PET-OMat-S (machine-learned potential) run on Ir₂ZnAl in I4/mmm finished: V/N = 13.8 Å3/atom
PBE0+SOC run on Rb₂PdS₂ in Immm, +1% axial strain along [100] at fixed cross-section finished: theoretical energy band gap = 2.94 eV
HSE06 run on Sc₄In₂C in I4/mmm, cell parameters taken from Sc₄In₂O finished: D(E) averaged from about 0.2 eV below to about 0.2 eV above EF = 0.818 states/eV per atom
PET-OMat-S (machine-learned potential) run on NaGeAs in R3m finished: single-crystal elastic constant C44 = 12.74 GPa, Poisson's ratio from the Hill-averaged bulk and shear moduli = 0.246, polycrystalline longitudinal elastic wave velocity vl = 3.945 km/s, shear sound speed (polycrystalline) = 2.291 km/s, elastic Debye temperature θD = 261.1 K
HSE06 run on Mg₂SiO₄ in Cmc2₁, 10 GPa finished: theoretical Eg (direct) = 7.335 eV [observed: Mg2SiO4 (Pnma) at ambient pressure: optical gap 8.4 eV (optical absorption and reflectivity)]
PBEsol run on Zn₃Al₂S₅Se in R3, biaxially strained by -1.5% in the (0001) plane, cell otherwise fixed finished: theoretical energy band gap = 2.44 eV
SevenNet-l3i5 (machine-learned potential) run on MgZr₄Ag in P4/mmm finished: V/N = 22.2 Å3/atom
PBEsol run on BaMgTe₂ in Pnma finished: V/N = 35.4 Å3/atom
PBEsol run on BaZrO₃ in C222₁, cell parameters taken from BaTiO₃ finished: average nearest-neighbor distance = 2.124 Å, ⟨dNN⟩ (Zr site, 6-fold coordination) = 2.021 Å
r2SCAN run on In3AlSbAs3 in Pmm2 finished: hole eff. mass (directional harmonic avg.) = 0.087 mₑ
PBEsol+DMFT run on Mo₂IrZn in P4/mmm finished: maximum dynamically screened moment of a d shell in the paramagnetic state = 0.125 μB, max. instantaneous d moment = 1.760 μB, effective mass enhancement = 1.095
PBEsol0 run on Cs₂MoOF₅ in I4mm, (001) in-plane biaxial strain of -3.6% (remark: without LO-TO splitting) finished: highest-frequency Γ mode without LO–TO splitting = 993 cm⁻¹
PBEsol run on SnPb₅SiC in I4̄ finished: enthalpy of formation = 0.67 eV atom⁻¹
r2SCAN run on Sr₂Al₃Ge in P6̄m2 finished: ρλ along the c-axis = 83.83 10⁻¹⁶ Ω m²
r2SCAN run on Gd₅YAg₄Al₂ in I4/mmm finished: enthalpy of formation = -0.32 eV atom⁻¹
rVV10 run on RuSeF in P3m1, cell parameters taken from RuSF finished: magnetic moment per atom = 0.33 Bohr magnetons per atom